Calculations on the nickel selenide NiSe$_4$ (space group C2/c) with r²SCAN+rVV10 (remark: the magnetic order is undecided) yield a net spin moment of 0.00 Bohr magnetons per atom.
With r2SCAN, we obtain for Zr2Fe2Sn (space group P4/mbm) a bulk modulus B$_0$ of 115 GPa.
With r²SCAN+rVV10, we obtain for the zinc gallium hafnium sulfide ZnGa$_2$HfS$_6$ (space group C2) an atomic volume of 21.6 A^3/atom.
With r2SCAN, we obtain for Ta4Cr5B8 (space group I4/m) (remark: the magnetic order is undecided) a highest magnetic moment on any atom of 0.95 μB, a magnetic polarization J of 0.00 T, a modulus of the electron spin polarization P(E$_F$) of 0.00 % and an energy by which FM order is favored over the best competing order of -3 meV per magnetic atom.
With r2SCAN, we obtain for CoNbTe2 (space group P21/c) a net spin moment of 0.00 Bohr magnetons per atom.
Calculations on Li$_6$Ca$_{14}$P$_6$SI$_{14}$ (space group P$\bar{3}$) with diffusion Monte Carlo on cohesion (with LDA's fixed nodes) yield a DMC cohesive energy of 3.51 eV atom⁻¹.
Calculations on OsSb2O7 (space group P21/c) with r²SCAN+rVV10 yield a theoretical band gap E$_g$ of 0.00 eV.
In the lab, Ti2AlN (P63/mmc) shows a shear modulus of 112 GPa (ultrasonic pulse echo) and a Young's modulus of 286 GPa (MAX phase, hexagonal). With r2SCAN, we obtain for Ti2AlN (space group P63/mmc) a modulus of rigidity (G) of 130 GPa and a Young's modulus E of 310 GPa.
With r2SCAN, we obtain for PdN$_2$O$_2$F$_4$ (space group Cmce) an atomic volume of 14.9 A^3/atom.
With r²SCAN+rVV10, we obtain for the yttrium tantalum telluride Y$_2$TaTe$_5$ (space group P$\bar{1}$) a mass density of 6.34 g/cm^3, an energy relative to competing phases of 96 meV/atom, a cohesive energy (E$_{coh}$) of 4.81 eV atom⁻¹ and a DOS(E$_F$) of 0.14 per eV per atom.
Calculations on the nickel niobium oxide Ni$_2$NbO$_5$ (space group P2/c) with r²SCAN+U yield a formation energy from the elements of -1.94 eV atom⁻¹.
Calculations on the lutetium copper oxide LuCu$_3$O$_4$ (space group Pm$\bar{3}$n) with r²SCAN+U yield a modulus of rigidity (G) of 51 GPa and a Young's modulus E of 140 GPa.